First-principles data

LAK gives dhcp Al (space group P63/mmc) (started as P63/mmc) a N(E) within ~0.2 eV of EF of 0.352 states/eV per atom, an average electron speed at the Fermi level of 14.00 10⁵ m/s and an E − E_fcc of 17.87 meV atom⁻¹.
r2SCAN meta-GGA gives C11b Hf2Cu ([001] axis strained uniaxially by +2.4%) a mean atomic volume of 18.7 A^3/atom. In the lab, unstrained Hf2Cu (I4/mmm) shows a volume of 18.64 Å³/atom (diffraction).
SevenNet-l3i5 (machine-learned potential) predicts that SnZrSi2O8 (space group I-4m2, tetragonal) has a heat of formation of -2.57 eV/atom.
DFT (PBEsol) predicts that Sn2CO2 (space group I-4m2) (at 3 GPa) has a mean atomic volume of 13.8 A^3/atom.